Simulation summary

Q: What does SevenNet-l3i5 (machine-learned potential) give for Pd7Cu (I4/mmm)?
A: The ΔHf is 0.0 eV per atom.

Q: What does HSE give for trigonal S2Se4TiZr2 (P3m1)?
A: The calculated smallest valence-to-conduction band gap at the same k-point is 0.820 eV.

Q: What does GW (G₀W₀@r²SCAN) give for orthorhombic lead tin sulfide PbSnS2 (Amm2)?
A: The calculated VBM–CBM gap is 0.8 eV.
When PbSnS2 (Pnma) is measured, the optical gap is 1.05 eV.

Q: What does MS-PBEl give for B2 RuV (at a pressure of 8 GPa)?
A: The density of states within about 0.2 eV of the Fermi energy is 1.505 states/eV per atom and the Fermi velocity averaged over the Fermi surface is 3.343 10⁵ m/s.

Task: estimate the PBEsol+DMFT result for cubic lead niobium oxide PbNbO3 (Pm-3m) (in the PbTiO3 lattice).
Answer: largest paramagnetic-state d-shell local moment at long times 0.148 μ_B, maximum instantaneous local moment of a d shell 1.483 μ_B and quasiparticle mass enhancement factor m*/mb 1.154

Q: What does r²SCAN give for cubic FeMn4Ni4Ru3Sn4 (P-43m)?
A: The volume per atom is 14 Å^3/atom.

Task: estimate the HSE06+D3(BJ) result for C12H4F4Cl2O2 (P-1).
Answer: calculated VBM–CBM gap 2.3 eV

Q: What does GGA-PBEsol give for Hf4NiPd7Al4 (P-43m)?
A: The ΔHf is -0.8 eV per atom.

Task: estimate the PET-MAD-S 1.6 (machine-learned potential) result for tetragonal molybdenum monoboride (I41/amd) (at a pressure of 2 GPa).
Answer: volume per atom 10 Å^3/atom
As measured, MoB (I41/amd) at ambient pressure has a volume of 10.23 Å³/atom (diffraction).

Q: What does HSE06+D3(BJ) give for triclinic tungsten trisulfide (P-1) (remark: doubtful: it includes the strain energy of another functional's geometry)?
A: The ΔHf is -0.4 eV per atom.

Task: estimate the HSE06+D3(BJ) result for FeTeCl7 (P1) (at 2 GPa).
Answer: magnetization M 0.6 μB per atom

Task: estimate the GGA-PBEsol result for rhombohedral Ta-Mo-Ni compound TaMo2Ni (R-3m).
Answer: volume per atom 15 Å^3/atom

Task: estimate the AM05 result for monoclinic LuO6SbSr2 (C2/m) (remark: doubtful: it includes the strain energy of another functional's geometry).
Answer: ΔHf -2.8 eV per atom

Q: What does GGA-PBEsol give for tetragonal lanthanum rhodium indium silicide LaRhIn4Si2 (P4/mmm)?
A: The ΔHf is -0.4 eV per atom.

Q: What does r²SCAN+rVV10 give for trigonal NbSe2Te2Zr (P3m1)?
A: The calculated density is 6.297 g/cm³, the nearest-neighbor distance averaged over all atoms is 2.716 angstrom, the lattice constant a is 3.729 angstrom, the lattice parameter c is 13.08 angstrom and the ⟨d⟩ from the Zr site to its 6 NNs is 2.774 angstrom.

Q: What does DFT-LDA give for InAlB2N4 (P3m1)?
A: The vt (polycrystal) is 4.255 km s⁻¹ and the Debye temperature from elastic wave velocities is 683.2 K.

Task: estimate the PBE0-1/3 result for fcc Rn.
Answer: calculated smallest valence-to-conduction band gap at the same k-point 7.354 eV

Task: estimate the rev-vdW-DF2 result for trigonal S4Se6Sn4V (P3m1).
Answer: magnetization M 0.1 μB per atom

Q: What does GGA-PBEsol give for monoclinic Ir3Se2Te4 (C2/m) (+1.5% axial strain along [100] at fixed cross-section)?
A: The density of states within about 0.2 eV of the Fermi energy is 0.178 states/eV per atom, the ΔE vs. the undeformed cell is 3.508 meV atom⁻¹ and the axial stress under uniaxial loading (tensile positive) is 3.355 GPa.

Task: estimate the r²SCAN+D3(BJ) result for tetragonal CaTiO3 (I4/mcm) (+1.5% uniaxial strain along [110], other dimensions held) (remark: doubtful).
Answer: direction-averaged hole mass mh (harmonic mean) 1.962 m0

Q: What does MACE-MPA-0 (machine-learned potential) give for rhombohedral Ta-Nb-Ru-Co compound TaNbRuCo3 (R3m)?
A: The ΔHf is -0.2 eV per atom.

Q: What does M08-HX give for triclinic C6H4BrNO2 (P-1) (at a pressure of 1.5 GPa)?
A: The calculated smallest valence-to-conduction band gap at the same k-point is 6.715 eV.

Task: estimate the GGA-PBEsol result for Hf2ZrVN4 (Pmmm) (on the lattice of Hf2ZrTiN4).
Answer: isotropic aggregate VP 6.635 km s⁻¹, vt (polycrystal) 3.844 km s⁻¹ and Debye temperature from elastic wave velocities 570.6 K

Q: What does DFT-LDA give for trigonal Al4As3Ga2Sb3 (P3m1)?
A: The reflectivity R(λ = 589 nm) is 40.44 %, the refractive index n (λ = 589 nm) is 4.343, the imaginary refractive index (589 nm) is 0.787, the refractive index n (λ = 193 nm) is 0.891 and the imaginary refractive index (193 nm) is 2.407.

Task: estimate the r²SCAN result for wurtzite silicon carbide (wurtzite-type initial configuration).
Answer: volume per atom 10 Å^3/atom
As measured, it has a volume of 10.34 Å³/atom (diffraction).

Task: estimate the HSE result for rhombohedral Al4B2InN7 (R3m).
Answer: calculated smallest valence-to-conduction band gap at the same k-point 2.228 eV

Task: estimate the HSE06+D3 result for Hf3PtSe8 (P1) (-2% biaxial strain in the (001) plane).
Answer: volume per atom 24 Å^3/atom

Task: estimate the HSE result for CsNaZnS2 (C2/c).
Answer: CBM effective mass 0.27 m0

Q: What does HSE give for trigonal indium gallium aluminum nitride InGa3Al4N8 (P3m1) (at a pressure of 6 GPa)?
A: The lattice constant a is 3.150 angstrom, the lattice parameter c is 20.53 angstrom, the calculated density is 5.119 g/cm³, the nearest-neighbor distance averaged over all atoms is 1.898 angstrom, the minimum first-shell distance around N is 1.850 angstrom and the longest N–neighbour distance in the first coordination sphere is 2.039 angstrom.

Q: What does rMS-RPBEl give for rhombohedral calcium selenide Ca4Se3 (R-3m) (biaxially strained by +1.5% in the (11-20) plane)?
A: The density of states within about 0.2 eV of the Fermi energy is 0.109 states/eV per atom.

Task: estimate the OFR2 result for trigonal Au-Ag-Cu-In compound AuAgCu2In2 (P3m1).
Answer: density of states within about 0.2 eV of the Fermi energy 0.240 states/eV per atom

Q: What does PET-OMat-S (machine-learned potential) give for UCo4Sn (F-43m)?
A: The volume per atom is 14 Å^3/atom.